Calculated properties

[DFT-r2SCAN] SrCaF4 [P4/mmm], at 600 K: upper cut-off frequency enclosing 50% of the integrated spectral thermal conductivity κ(ω) for 100 nm grains = 97 cm^-1, upper cut-off frequency enclosing 90% of the integrated spectral thermal conductivity κ(ω) for 100 nm grains = 260 cm^-1
[PBEsol + SOC] A15 Nb₃Te: maximum phonon energy = 34 meV
[DFT-r2SCAN] NaCaBe₂(BO₃)₂F [Cc]: enthalpy of formation = -2.94 eV/atom
[DFT-r2SCAN] Ca₂(BO₃)Cl [P2₁/c], at 600 kelvin: median free path of the heat carriers = 9.0 nm, median heat-carrier speed = 3.1 km s⁻¹, median τ of heat-carrying phonons = 2.7 ps
[r2SCAN + SOC] AgAuCl₄ [C2/c] (remark: The undoped crystal's own electrons and holes change the coefficient by 10 μV/K or more up to 10¹⁸ per cm³ at 600 K and up to 10¹⁹ at 900 K, and the second set's often at heavier doping and lower temperature too. Those values, of which some even have their sign reversed, hang on the gap, and on giving electrons and holes the same relaxation time. r2SCAN usually makes a gap too narrow. HSE06 gives these bands a gap of 1.83 eV): intrinsic conductivity normalised by the relaxation time τ at 600 K = 0.0043 ×10¹⁸ per Ω m s, intrinsic conductivity normalised by the relaxation time τ at 900 K = 0.084 ×10¹⁸ per Ω m s
[r2SCAN + SOC] BaCu₃InS₄ [Ama2], electrons as charge carriers: largest ratio of power factor to scattering time at room temperature = 2.0 ×10¹⁰ W/(m K² s), largest ratio of power factor to scattering time at 600 K = 5.4 ×10¹⁰ W/(m K² s), largest ratio of power factor to scattering time at 900 K = 9.3 ×10¹⁰ W/(m K² s)
[r2SCAN + SOC] CsCl-type ZrRu, hole transport (remark: The undoped crystal's own electrons and holes change the coefficient by 10 μV/K or more up to 10²¹ per cm³ at 300 K, up to 10²¹ at 600 K and up to 10²¹ at 900 K, and the second set's often at heavier doping and lower temperature too. Those values hang on the overlap, and on giving electrons and holes the same relaxation time. HSE06 gives these bands no gap): Seebeck coefficient at 900 K and a carrier concentration of 1e+18 cm⁻³ = 8 μV K⁻¹, Seebeck coefficient at 900 K and a carrier concentration of 1e+19 cm⁻³ = 8 μV K⁻¹, Seebeck coefficient at 900 K and a carrier concentration of 1e+20 cm⁻³ = 9 μV K⁻¹, Seebeck coefficient at 900 K and a carrier concentration of 1e+21 cm⁻³ = 11 μV K⁻¹
[r2SCAN + SOC] skutterudite RhAs₃, electrons as charge carriers (remark: The undoped crystal's own electrons and holes change the coefficient by 10 μV/K or more up to 10²⁰ per cm³ at 300 K, up to 10²⁰ at 600 K and up to 10²⁰ at 900 K, and the second set's often at heavier doping and lower temperature too. Those values, of which some even have their sign reversed, hang on the gap, and on giving electrons and holes the same relaxation time. r2SCAN can close a real gap. HSE06 gives these bands a gap of 0.04 eV): Seebeck coefficient at 900 K and a carrier concentration of 1e+18 cm⁻³ = 30 μV K⁻¹, Seebeck coefficient at 900 K and a carrier concentration of 1e+19 cm⁻³ = 18 μV K⁻¹, Seebeck coefficient at 900 K and a carrier concentration of 1e+20 cm⁻³ = -104 μV K⁻¹, Seebeck coefficient at 900 K and a carrier concentration of 1e+21 cm⁻³ = -163 μV K⁻¹
[r2SCAN+rVV10] Sr₅As₂P₆ [C2/m]: rms vibrational amplitude of Sr in the a direction at 298 K = 0.103 angstrom, r.m.s. amplitude of vibration of strontium parallel to the b axis at 298 K = 0.097 angstrom, rms vibrational amplitude of strontium in the c direction at 298 K = 0.105 angstrom, rms vibrational amplitude of As in the a direction at 298 K = 0.082 angstrom, r.m.s. amplitude of vibration of arsenic parallel to the b axis at 298 K = 0.102 angstrom, rms vibrational amplitude of arsenic in the c direction at 298 K = 0.097 angstrom
[DFT-r2SCAN] C15 HfCo₂ [Fd3̄m]: maximum phonon frequency = 343 cm^-1, average phonon wavenumber = 180 cm^-1, first-moment Debye temperature = 346 K, largest gap in the phonon spectrum = 0 cm^-1, vibrational energy at 0 K = 33.5 meV per atom, isochoric specific heat capacity (298 K) = 0.235 J g⁻¹ K⁻¹; vs measured: Debye temperature 368 K (from elastic constants)
[r2SCAN + SOC] ZrIrBi [F4̄3m], electrons as charge carriers (remark: The undoped crystal's own electrons and holes change the coefficient by 10 μV/K or more up to 10¹⁸ per cm³ at 600 K and up to 10¹⁹ at 900 K, and the second set's often at heavier doping and lower temperature too. Those values hang on the gap, and on giving electrons and holes the same relaxation time. HSE06 gives these bands a gap of 0.77 eV): largest ratio of power factor to scattering time at room temperature = 1.1 ×10¹⁰ W/(m K² s), largest ratio of power factor to scattering time at 600 K = 3.0 ×10¹⁰ W/(m K² s), largest ratio of power factor to scattering time at 900 K = 7.3 ×10¹⁰ W/(m K² s)
[HSE06 + SOC] La4Bi2O9 [P1], electrons: Seebeck coefficient at 900 K and a carrier concentration of 1e+18 cm⁻³ = -696 μV K⁻¹, Seebeck coefficient at 900 K and a carrier concentration of 1e+19 cm⁻³ = -498 μV K⁻¹, Seebeck coefficient at 900 K and a carrier concentration of 1e+20 cm⁻³ = -302 μV K⁻¹, Seebeck coefficient at 900 K and a carrier concentration of 1e+21 cm⁻³ = -121 μV K⁻¹
[HSE06 + SOC] Ba₃SrNb₂O₉ [P3̄m1], hole transport: Seebeck coefficient at 600 K and a carrier concentration of 1e+18 cm⁻³ = 834 μV K⁻¹, Seebeck coefficient at 600 K and a carrier concentration of 1e+19 cm⁻³ = 635 μV K⁻¹, Seebeck coefficient at 600 K and a carrier concentration of 1e+20 cm⁻³ = 437 μV K⁻¹, Seebeck coefficient at 600 K and a carrier concentration of 1e+21 cm⁻³ = 240 μV K⁻¹
[r2SCAN + SOC] Ag2MgGeO4 [I-4], electrons (remark: The undoped crystal's own electrons and holes change the coefficient by 10 μV/K or more up to 10¹⁸ per cm³ at 900 K, and the second set's often at heavier doping and lower temperature too. Those values hang on the gap, and on giving electrons and holes the same relaxation time. r2SCAN usually makes a gap too narrow. HSE06 gives these bands a gap of 1.93 eV): Seebeck coefficient at room temperature and a carrier concentration of 1e+18 cm⁻³ = -344 μV K⁻¹, Seebeck coefficient at room temperature and a carrier concentration of 1e+19 cm⁻³ = -160 μV K⁻¹, Seebeck coefficient at room temperature and a carrier concentration of 1e+20 cm⁻³ = -46 μV K⁻¹
[DFT-r2SCAN] HoCoC₂ [Amm2]: plasma energy ħω_p = 2.2 eV, r.m.s. band velocity at the Fermi level = 0.25 ×10⁶ m/s, total density of states at E_F (spin up + spin down) = 0.34 per eV per atom, λ = 0.27, electron–phonon transport coupling constant λ_tr = 0.28, phonon energy at 50% of the integrated transport EPC strength λ_tr = 31 meV
[r2SCAN + SOC] B1 YBi, hole transport (remark: The undoped crystal's own electrons and holes change the coefficient by 10 μV/K or more up to 10²¹ per cm³ at 300 K, up to 10²¹ at 600 K and up to 10²¹ at 900 K, and the second set's often at heavier doping and lower temperature too. Those values, of which some even have their sign reversed, hang on the overlap, and on giving electrons and holes the same relaxation time. r2SCAN can close a real gap. HSE06 gives these bands no gap): Seebeck coefficient at 600 K and a carrier concentration of 1e+18 cm⁻³ = -13 μV K⁻¹, Seebeck coefficient at 600 K and a carrier concentration of 1e+19 cm⁻³ = -13 μV K⁻¹, Seebeck coefficient at 600 K and a carrier concentration of 1e+20 cm⁻³ = -12 μV K⁻¹, Seebeck coefficient at 600 K and a carrier concentration of 1e+21 cm⁻³ = -1 μV K⁻¹
[DFT-r2SCAN] ThTc₂ [P6₃/mmc]: plasma energy ħω_p along a = 4.2 eV, Drude plasma energy ħω_p in the c direction = 2.5 eV
[r2SCAN and HSE06] Mg₂InIrO₆ [R3]: second-order elastic constant C11 = 281 GPa, second-order elastic constant C12 = 129 GPa, second-order elastic constant C13 = 116 GPa, second-order elastic constant C33 = 250 GPa, second-order elastic constant C44 = 77.8 GPa, second-order elastic constant C14 = 3.9 GPa
[DFT-r2SCAN] YVS₃ [Pnma], at 300 kelvin: phonon frequency below which 50% of the heat is carried = 55 cm^-1, phonon frequency below which 90% of the heat is carried = 183 cm^-1
[HSE06 + SOC] δ-Y₂S₃ [P2₁/m], electrons as charge carriers: largest ratio of power factor to scattering time at room temperature = 3.3 ×10¹⁰ W/(m K² s), largest ratio of power factor to scattering time at 600 K = 8.0 ×10¹⁰ W/(m K² s), largest ratio of power factor to scattering time at 900 K = 13 ×10¹⁰ W/(m K² s)
[DFT-r2SCAN] Sr2CuO2F [R-3m]: highest infrared-active longitudinal optical mode frequency = 694 cm^-1
[DFT-r2SCAN] AlTaO₄ [Pbcn], at 300 kelvin: a-axis lattice thermal conductivity = 14 W/(m·K), phonon thermal conductivity along b = 6.9 W/(m·K), κ_lat (c axis) = 13 W/(m·K); vs measured: AlTaO4 (C2/m): thermal conductivity 3.9 W/(m K) (polycrystal, 94.5% dense, 298 K, laser flash with DSC heat capacity)
[DFT-r2SCAN] ZnMnAl4Se8 [C2], at 300 K: phonon thermal conductivity = 6.9 W/(m·K), κ_lat without phonon-isotope scattering = 7.0 W/(m·K), phonon thermal conductivity κ_ph in grains of size 100 nm = 3.4 W/(m·K), lattice contribution to the thermal diffusivity = 4.5 mm²/s, ρc_v = 1.53 MJ/(m³ K), heat-capacity-weighted anharmonic phonon linewidth as a percentage of frequency = 0.79
[r2SCAN+U and HSE06] FeSc₂TiO₆ [P1]: highest infrared-active longitudinal optical mode frequency = 768 cm^-1